[rev-vdW-DF2] GaAlB2Sb4 [Pmm2]: volume = 23.8 Å³ per atom
[r2SCAN+rVV10] baddeleyite-type hafnium dioxide: volume = 11.3 Å³ per atom [experiment: volume = 11.53 Å³/atom (diffraction)]
[MACE-MPA-0 (machine-learned potential)] Nd2CuO4 (neodymium cuprate) [I4/mmm], +1.5% uniaxial strain along [001]: energy relative to the unstrained cell = 1.765 meV/atom, uniaxial stress, positive in tension = 2.680 GPa
[TPSS] CdMnSSe [P3m1], spins ferromagnetic: computed band gap = 0.34 eV
[GW (G0W0 from PBE)] T2-MgAl2C2, -1.2% biaxial strain in the (0001) plane: computed band gap = 2.44 eV
[PET-OMAD-S (machine-learned potential)] Zn3S2Te [I-4m2]: shear modulus (Hill average) = 28.47 GPa, Young's modulus (Hill average) = 74.49 GPa, elastic constant C11 = 116.9 GPa, elastic constant C12 = 28.25 GPa, elastic constant C13 = 52.13 GPa, elastic constant C33 = 84.28 GPa
[PBEsol] Fe2Ni2O [Cmmm], +0.75% uniaxial strain along [001]: volume = 10.6 Å³ per atom
[PBE] Cs2TaNbO6 [P4/mmm] (remark: doubtful): hole mass (harmonic mean over directions) = 1.439 m_e
[LDA] W2SeTe3 [P3m1]: computed band gap = 0.64 eV
[PBE] LaAsTe3 [P21/m]: volume = 31.2 Å³ per atom
[PBE] HfNbCN [R3m]: formation energy = -1.12 eV per atom
[PBEsol] Ta5Nb [P2/m], +1% biaxial strain in the (001) plane: volume = 17.8 Å³ per atom
[PBE] zinc-blende HgSe [F-43m], +4.5% biaxial strain in the (001) plane, other dimensions held: energy relative to the unstrained cell = 30.90 meV/atom, mean in-plane stress, positive in tension = 3.207 GPa
[LDA] S (sulphur) [P3221], +3% uniaxial strain along [1-100]: computed smallest direct gap = 2.010 eV
[LAK] Sc2LuAlO6 [P-6m2]: volume = 12.3 Å³ per atom
[PBEsol] Nb2O5 (niobia) [Pmmn], -1% uniaxial strain along [001]: energy relative to the unstrained cell = 1.039 meV/atom, uniaxial stress, positive in tension = -2.536 GPa